DFT results

| Crystal | Symmetry | System | Method | V/N [Å^3/atom] | observed |
|---|---|---|---|---|---|
| Na2Pb2S3 | C2/m | under uniaxial strain of +0.75% in the [001] direction | r2SCAN+rVV10+SOC | 28.0 | - |
| NiSi2 | Fm-3m | +1.5% biaxial strain in the (110) plane | DFT (LDA) | 13.0 | unstrained NiSi2 (Fm-3m): volume 13.17 Å³/atom (diffraction) |
| SrOs2O6 | P-31m | - | BEEF-vdW | 14.5 | - |
| Ca2SnS3 | P-3m1 | - | DFT-HSE06 | 23.9 | - |
| Sr4Ga2Al | R-3m | - | SevenNet-0 (machine-learned potential) | 34.6 | - |
| NaAlS2 | I-4m2 | - | DFT-PBEsol | 20.0 | - |
| InB3P4 | R3m | at 10 GPa | DFT (LDA) | 12.9 | - |
| ordered GaAs0.5Sb0.5 | P3m1 | under uniaxial strain of -1.2% in the [11-20] direction | DFT-PBEsol | 25.4 | - |
| Ba3Ca2As4 | C2/m | - | PET-MAD-S 1.6 (machine-learned potential) | 32.9 | - |
| AuHg2BSe4 | I-4 | - | WC | 23.6 | - |
| PCl3 | P63 | at 0.5 GPa | DFT (LDA) | 24.3 | - |
| MgGa4O7 | C2/c | at 6 GPa | MACE-MPA-0+D3(BJ) (machine-learned potential) | 11.9 | - |